First-principles data

Crystal & Symmetry & Case & experiment & Theory & Remark & Result \\
\hline
trigonal HfSiC$_{2}$ & P3m1, trigonal & using the TiSiC$_{2}$ cell parameters & - & PBEsol & - & calculated E$_{g}$ 0.81 eV \\
monoclinic Li$_{2}$MnS$_{2}$O$_{8}$ & - & - & volume = 12.13 Å³/atom (298 K, diffraction) & PBE+U & - & V/N 12.6 Å3/atom \\
tetragonal Ge$_{2}$HfTiO$_{6}$ & P4/mmm, tetragonal & - & - & PBE & doubtful & hole effective mass (harmonic mean over directions) 1.637 m_e \\
Mg4CdPdAs4 & Pm & - & - & PBEsol & - & heat of formation -0.42 eV atom⁻¹ \\
alpha-BiFeO$_{3}$ & - & - & volume = 12.47 Å³/atom (295 K, diffraction) & MACE-MPA-0 (machine-learned potential) & not the ground state & V/N 13.1 Å3/atom \\
triclinic Na$_{4}$CuPdF$_{8}$ & P$\bar{1}$, triclinic & +0.8% isotropic strain within the (100) plane & - & r2SCAN & - & maximum spin magnetic moment on a single atom 0.764 μ_B \\
orthorhombic SrCa$_{3}$Si$_{8}$ & C222, orthorhombic & - & - & PBEsol & - & V/N 20.7 Å3/atom \\
tetragonal TiNiSi$_{2}$ & P4/mmm, tetragonal & - & - & LDA & - & V/N 12.1 Å3/atom \\